Simulation summary

compound	symmetry	case	functional	remark	result	measured
Ni2FeS4	C2/m, no. 12	-	DFT-LDA	-	cell volume per atom 12.9 Å^3/atom	Ni2FeS4 (Fd-3m): volume = 15.14 Å³/atom (diffraction)
Ru3Al2NiPt4	Amm2, no. 38	on the lattice of Pt4NiAl2Co3	HISS	-	computed Eg 0.00 eV	-
Sc3AlTe6	R-3	-	BLYP	doubtful: it includes the strain energy of another functional's geometry	formation energy from the elements -1.02 eV per atom	-
BiIn	P-6m2, no. 187	-1% uniaxial strain along [0001]	GGA-PBEsol	doubtful: the k-mesh, or the interpolation on it, may be too coarse	average DOS within approximately ±0.2 eV of the Fermi level 0.548 states/eV per atom	-
Ti2Mo2CN	Imm2	-1.5% biaxial strain in the (100) plane	optB88-vdW	-	average DOS within approximately ±0.2 eV of the Fermi level 0.953 states/eV per atom; strain energy per atom 5.330 meV atom⁻¹; direction-averaged in-plane stress σip (positive for tension) -4.062 GPa	-
CoCs5SeO2	P4/mmm, no. 123	-	GW (G₀W₀@HSE06)	-	computed Eg 1.40 eV	-
SrBaCs2Te2F2	P4mm, no. 99	at 6 GPa	GGA-PBEsol	-	cell volume per atom 27.0 Å^3/atom	-
C2H6N10S2	P-1	at 6 GPa	PET-OMat-S+D3(BJ) (machine-learned potential)	-	cell volume per atom 8.8 Å^3/atom	-